Calculated properties

With G0W0 from r2SCAN, we obtain for rhombohedral BiI3 in R-3 (on the r2SCAN+rVV10 structure) a calculated direct band gap of 3.57 eV. Experiment gives it a smallest direct gap of 1.96 eV (single crystal, spectroscopic ellipsometry).
Calculations on orthorhombic Ga2Sn2S5 in No. 33 with PBEsol yield a mean atomic volume of 22.9 Å3/atom. When Ga2Sn2S5 (Pna21) is measured, the volume is 23.33 Å³/atom (diffraction).
Calculations on cubic FeCr2O4 in No. 227 with vdW-DF2 yield a single-crystal elastic constant C33 of 203 GPa, a single-crystal elastic constant C44 of 84.6 GPa and a single-crystal elastic constant C66 of 84.6 GPa. In experiments on it, the C44 is 116.7 GPa (chromite, single crystal, 298 K).
With PBE, we obtain for Ir a cell length a of 3.871 Å. Experiment gives Ir (Fm-3m) a = 3.84 Å.
With BEEF-vdW, we obtain for cubic Pd2ZrSn in No. 225 a ΔHf of -0.70 eV atom⁻¹.
With B3LYP, we obtain for α-Cd3P2 a calculated direct band gap of 0.79 eV. As measured, it has a band gap of 0.5 eV (tetragonal, approximate value).
With optB86b-vdW, we obtain for cubic MnGa4 in No. 229 a mean atomic volume of 17.2 Å3/atom.
Calculations on calcite-type FeBO3 in No. 167 with RPBE (remark: without LO-TO splitting) yield a highest Γ-point phonon frequency of 1144 1/cm.
With PBE, we obtain for triclinic Ag6Mo10O33 in No. 2 (remark: it relaxed far from the starting structure) a mean atomic volume of 14.7 Å3/atom. In experiments on it, the volume is 13.71 Å³/atom (diffraction).
With MS2, we obtain for monoclinic KSb in No. 14 a cell length a of 7.263 Å, a lattice parameter b of 6.961 Å, a lattice parameter c of 13.498 Å and a β of 115.54 deg. When it is measured, a = 7.156, b = 6.917, c = 13.355 Å (diffraction, on the paper's own axes).
With PBE, we obtain for orthorhombic ErFeO3 in No. 62 an εs of 53.2.
Calculations on BiNbO4 in Pnna with PBE+D3 yield a mean atomic volume of 14.0 Å3/atom. Experiment gives it a volume of 13.83 Å³/atom (diffraction).